DFT results

| formula | symmetry | system | method | calculated band gap [eV] | measured |
|---|---|---|---|---|---|
| γ-indium monoselenide | - | - | HSE06@PBE | 0.85 | band gap = 1.35 eV (at an unstated temperature, from exciton peaks in transmission) |
| In3GaAl2Sb6 (indium gallium aluminum antimonide) | P-4m2 | -2% (001) biaxial strain | PBEsol | 0.24 | - |